DFT results

Formula & Symmetry & Case & Theory & Cell volume per atom [Å3/atom] & measured \\
\hline
hexagonal Fe6ZrGe6 & P6/mmm, No. 191 & ferromagnetic & GGA-PBE & 13.8 & Fe6ZrGe6 (P6/mmm): volume = 13.59 Å³/atom (diffraction) \\